First-principles data

compound & space group & case & experiment & method & remark & result \\
\hline
rhombohedral SnAl₂CaO₆ & R3 & - & - & r²SCAN & - & computed electronic band gap 3.31 eV \\
orthorhombic AlAu₄ & Cmmm & - & AlAu4 (P213): volume = 16.59 Å³/atom (diffraction) & PET-OMat-S (machine-learned potential) & - & average volume per atom 18.5 A^3/atom \\
tetragonal Ca₂LiSbO & P4/mmm & - & - & MACE-MPA-0 (machine-learned potential) & - & heat of formation -1.76 eV atom⁻¹ \\
rhombohedral Zr₃Te₂Se & R32 & - & - & RPA@r2SCAN & - & heat of formation -1.18 eV atom⁻¹ \\
In5N2As3 & I-4m2 & - & - & r2SCAN-L & - & average volume per atom 22.7 A^3/atom \\
tetragonal ZnPtMo & P4mm & - & - & HSE & without LO-TO splitting & top zone-centre optical mode 246 cm^-1 \\
tetragonal CuCs₅O₂Te & P4/mmm & - & - & LDA+U & - & computed electronic band gap 0.96 eV \\
rhombohedral GaAgAu₂ & R-3m & - & - & MACE-MPA-0 (machine-learned potential) & - & average volume per atom 18.0 A^3/atom \\
tetragonal Ti₄Sr₃BaO₁₂ & P4/mmm & - & - & r²SCAN & - & lattice parameter a 3.929 angstrom; unit-cell edge length c 15.72 angstrom; theoretical density 5.363 g/cm³; nearest-neighbor distance averaged over all atoms 2.119 angstrom \\
TiGaSb & P4/nmm & - & - & r²SCAN & - & heat of formation -0.35 eV atom⁻¹ \\
tetragonal Na₄K₂Rb₂SeS₃ & I4mm & - & - & SevenNet-0 (machine-learned potential) & - & average volume per atom 28.7 A^3/atom \\
tetragonal ScLuAs₂O₈ & I-4 & - & - & r²SCAN & - & computed electronic band gap 4.40 eV \\
monoclinic Cu₃Ag₂Pt & P2/m & - & - & GGA-PBEsol & - & elastic Debye temperature θ_D 289.4 K \\
monoclinic Ga₃InN₃As & Cm & +1% biaxial strain in the (010) plane & - & HISS & - & average volume per atom 14.6 A^3/atom \\
MoPt2Au & P4/mmm & - & - & LDA & - & heat of formation -0.25 eV atom⁻¹ \\
rhombohedral Sn₂Pb₂S₃Se & R-3m & -1.5% uniaxial strain along [0001] & - & r2SCAN+rVV10 & - & average volume per atom 25.7 A^3/atom \\
NaSiH & P21/m & - & - & MACE-MPA-0 (machine-learned potential) & - & heat of formation -0.08 eV atom⁻¹ \\
orthorhombic SnGe₂N₄ & Imma & +1.5% biaxial strain in the (010) plane, other dimensions held & - & r2SCANh & - & computed minimum direct band gap 1.692 eV \\
tetragonal Au₂NiSi & I-4m2 & - & - & GGA-PBEsol & - & theoretical density 13.86 g/cm³; nearest-neighbor distance averaged over all atoms 2.663 angstrom; lattice parameter a 3.766 angstrom; unit-cell edge length c 8.119 angstrom; avg. NN distance at the Au site (12 neighbors) 2.734 angstrom \\
trigonal Pt₅Se₆Te₄ & P3m1 & +0.75% uniaxial strain along [11-20] & - & rVV10 & - & lowest zone-center optical phonon frequency (negative if imaginary) 20.24 cm^-1 \\
tetragonal PdMo₂Nb₃ & P4/mmm & - & - & GGA-PBEsol & - & basal-plane ρλ 11.15 10⁻¹⁶ Ω m²; (ρλ)_c 10.14 10⁻¹⁶ Ω m²; Poisson's ratio (Hill) 0.368; longitudinal acoustic velocity (polycrystalline average) 5.562 km s⁻¹; polycrystalline transverse sound velocity 2.544 km s⁻¹; elastic Debye temperature θ_D 336.5 K \\
tetragonal HfSrO₃ & I4/mcm & +1.5% biaxial strain in the (110) plane & - & r²SCAN & - & strain perpendicular to the (110) plane -0.735 % \\
tetragonal Rh₃Ti₂Mg & P4/mmm & - & - & rSCAN & - & computed electronic band gap 0.00 eV \\
Gd3RbNa2S6 & C2/m & - & - & GGA-PBEsol & - & lattice parameter a 6.969 angstrom; unit cell dimension b 12.07 angstrom; unit-cell edge length c 7.363 angstrom; theoretical density 4.497 g/cm³; nearest-neighbor distance averaged over all atoms 2.801 angstrom; β (conventional cell) 108.4 ° \\